Calculated properties

LiNiAl2 (Fm-3m)
functional: PET-OMat-S (machine-learned potential)
mean atomic volume: 12.7 Å³ per atom

CaCr4S8 (No. 166), magnetic ordering: ferromagnetic
functional: PBEsol
mean atomic volume: 19.8 Å³ per atom

ordered GaSe0.5S0.5 (No. 187), under 2 GPa pressure
functional: SevenNet-0+D3(BJ) (machine-learned potential)
mean atomic volume: 21.7 Å³ per atom

InAl2N3 (No. 9), (010) in-plane biaxial strain of +1.5%
functional: PET-MAD-S 1.6 (machine-learned potential)
mean atomic volume: 12.1 Å³ per atom

Zr3TaC4 (Pm-3m)
functional: PET-OMat-S (machine-learned potential)
mean atomic volume: 12.5 Å³ per atom

PdTe2 (No. 164)
functional: MACE-MPA-0 (machine-learned potential)
mean atomic volume: 25.4 Å³ per atom
measured: volume 23.90 Å³/atom (113 K, diffraction)

Ge2C (No. 164)
functional: GFN1-xTB (tight binding)
mean atomic volume: 17.8 Å³ per atom

NaCl-type AlP
functional: revPBE+D3(BJ)
mean atomic volume: 15.2 Å³ per atom

FeCoNi (No. 10), +1.6% axial strain in the [001] direction
functional: EAM (force field)
mean atomic volume: 11.3 Å³ per atom

PtNi2Si6 (No. 164)
functional: PBE
mean atomic volume: 14.6 Å³ per atom

LuNbS4 (No. 119)
functional: PBE
mean atomic volume: 24.3 Å³ per atom

LuPd3 (No. 221)
functional: PBEsol
mean atomic volume: 16.3 Å³ per atom
measured: volume 16.43 Å³/atom (diffraction)

MnReS4 (No. 2), -1.5% axial strain in the [001] direction
functional: MACE-MPA-0+D3(BJ) (machine-learned potential)
mean atomic volume: 17.4 Å³ per atom

ordered In0.5Ga0.5AlO3 (No. 146)
functional: WC
mean atomic volume: 9.9 Å³ per atom

SiGe (P3m1)
functional: Tersoff (force field)
mean atomic volume: 21.3 Å³ per atom

ordered Sn0.5Si0.5O2 (No. 82)
functional: PET-MAD-S 1.6 (machine-learned potential)
mean atomic volume: 18.1 Å³ per atom